{"formula": "Al₂O₅Si", "sg": "Cmcm, no. 63", "case": "neutral Al-on-Si antisite defect, 48-atom simulation cell", "xc": "LDA", "remark": "doubtful: the moment doesn't fit the electron count, so bands are partly filled on this k-mesh", "total spin magnetic moment of the cell [Bohr magnetons]": 0.842, "highest spin moment of any atom [Bohr magnetons]": 0.207}
{"formula": "VCoNiSi3", "sg": "R3m", "case": "Ru substituting for Co, 25% Ru", "xc": "PBEsol", "unit-cell parameter a [Å]": 3.802, "unit-cell parameter c [Å]": 19.01, "average distance from the impurity site to the 8 nearest atoms [Å]": 2.400, "relative change in volume per atom [%]": 2.559}
{"formula": "Al₄N₃P", "sg": "P3m1, no. 156", "case": "(112̄0) surface, d_slab = 4.9 Å", "xc": "r2SCAN", "surface formation energy [J m⁻²]": 1.34}
{"formula": "CuScTe₂", "sg": "P3m1, no. 156", "case": "(112̄0) surface, d_slab = 8.5 Å", "xc": "HSE03", "calculated min. direct gap [eV]": 1.706}
{"formula": "MnV", "sg": "Pm3̄m, no. 221", "case": "vanadium-site In, sublattice concentration 1/16", "xc": "PBEsol", "substitution energy [eV]": 2.12}
{"formula": "Ag₂AlCu", "sg": "P3m1, no. 156", "case": "(112̄0) surface, d_slab = 4.2 Å", "xc": "PBEsol", "remark": "doubtful", "mean density of states in a window of roughly ±0.2 eV centred on EF [states/eV per atom]": 0.509}
{"formula": "1T-Li₂MnO₂", "case": "(0001) surface, d_slab = 5.2 Å", "xc": "PBEsol", "mean nearest-neighbor separation [Å]": 1.993, "vertical distance between the film's topmost and bottommost nuclei [Å]": 3.815, "shortest interatomic contact [Å]": 1.933}
{"formula": "Ba₂SnO₄ (barium orthostannate)", "case": "(001)-oriented slab, ca. 13 Å thick, outermost barium exchanged for lead", "xc": "PBEsol", "ionization potential (IP) [eV]": 5.17}
{"formula": "Sn2CGe", "sg": "P3m1", "xc": "PBEsol", "mean density of states in a window of roughly ±0.4 eV centred on EF [states/eV per atom]": 0.215}
{"formula": "GeSi₂", "sg": "P3m1, no. 156", "case": "(112̄0) surface, slab thickness 5.8 Å, H-passivated", "xc": "PBE", "electron affinity [eV]": 3.26}
{"formula": "BaTiO₃ (barium titanate)", "sg": "Pm3̄m, no. 221", "case": "Ti-site vanadium, 14.3% V substitution", "xc": "LDA", "remark": "doubtful: the moment doesn't fit the electron count, so bands are partly filled on this k-mesh", "total spin magnetic moment of the cell [Bohr magnetons]": 0.739, "highest spin moment of any atom [Bohr magnetons]": 0.406}
{"formula": "Fe3CoPtNi", "sg": "Amm2", "case": "(010) surface, 5.6 Å film", "xc": "r2SCAN", "mean density of states in a window of roughly ±0.2 eV centred on EF [states/eV per atom]": 0.842, "spin polarisation in the vicinity of the Fermi level [%]": -63.04, "highest spin moment of any atom [Bohr magnetons]": 3.263}
{"formula": "Ga2TeSe", "sg": "R3m", "case": "sheet, 2 layers", "xc": "HSE06@PBE", "remark": "doubtful", "electron affinity [eV]": 3.59}
{"formula": "MgS₆Zn₅", "sg": "P3m1, no. 156", "xc": "PBE", "unit-cell parameter a [Å]": 3.874, "unit-cell parameter c [Å]": 19.04}
{"formula": "S₅Sn₄Te₃", "sg": "R3m, no. 160", "xc": "r2SCAN", "Debye temperature from elastic wave velocities [K]": 207.0}
{"formula": "GeSiO4", "sg": "C2", "xc": "PBE", "volume per atom [A^3/atom]": 17.1}
{"formula": "Al₄AsP₃", "sg": "P4̄3m, no. 215", "xc": "PBEsol", "reciprocal of the direction-averaged inverse hole effective mass [m_e]": 0.309, "isotropic shear modulus μ (Hill approximation) [GPa]": 44.33, "VRH Young's modulus [GPa]": 112.9, "maximum phonon frequency at Γ (simulation cell) [cm^-1]": 423.9, "alloy formation enthalpy from the F4̄3m parent compounds AlP and AlAs [meV/atom]": 5.386, "Hill-averaged Poisson ratio": 0.274}
{"formula": "Co2Cu2Al", "sg": "Imm2", "case": "(110) surface, 8.3 Å film", "xc": "PBEsol", "mean density of states in a window of roughly ±0.2 eV centred on EF [states/eV per atom]": 0.749, "spin polarisation in the vicinity of the Fermi level [%]": -48.72, "highest spin moment of any atom [Bohr magnetons]": 1.600}
{"formula": "CdLa₂Si", "sg": "Amm2, no. 38", "case": "(010) surface, d_slab = 6.8 Å", "xc": "LDA", "remark": "doubtful: it includes the strain energy of another functional's geometry", "surface formation energy [J m⁻²]": 1.14}
{"formula": "SSeW", "sg": "R3m, no. 160", "xc": "HSE06", "calculated min. direct gap [eV]": 2.290, "experiment": "SSeW (alloy, P63/mmc): optical gap = 1.77 eV (1 layer, micro-photoluminescence peak)"}
{"formula": "Au4Pd2InBi", "sg": "P4/mmm", "xc": "LDA", "mean density of states in a window of roughly ±0.4 eV centred on EF [states/eV per atom]": 0.408}
{"formula": "HgS₅Zn₄", "sg": "R3m, no. 160", "xc": "PBEsol", "minimum optical phonon frequency ω_min at the Γ point (imaginary modes negative) [cm^-1]": 26.31}
{"formula": "CdPbTe₂", "sg": "R3̄m, no. 166", "case": "(112̄0) surface, d_slab = 8.8 Å", "xc": "PBEsol", "electron affinity [eV]": 4.24}
{"formula": "Cd4S3Se", "sg": "P3m1", "case": "(11-20) surface, 8.5 Å film", "xc": "PBE", "mean nearest-neighbor separation [Å]": 2.521, "vertical distance between the film's topmost and bottommost nuclei [Å]": 7.052, "shortest interatomic contact [Å]": 2.469}